How well do first-principles methods describe Ti2N (I41/amd)?

Lattice constant c
- calculated, DFT (LDA): 8.704 Å
- lab: 8.591 Å (delta', ThSi2 type, 298 K, composition about 38 at.% N)
- lab: 8.805 Å (α, tetragonal)
- lab: 8.787 Å (δ')
- lab: 8.786 Å (powder neutron diffraction)

Lattice constant a
- calculated, DFT (LDA): 4.076 Å
- lab: 4.226 Å (tetragonal ordered, annealed at 800 K)
- lab: 4.14 Å (α, tetragonal)

Volume
- calculated, PET-OMat-S (machine-learned potential): 12.77 Å³/atom
- calculated, DFT (LDA): 12.05 Å³/atom
- lab: 12.58 Å³/atom (diffraction)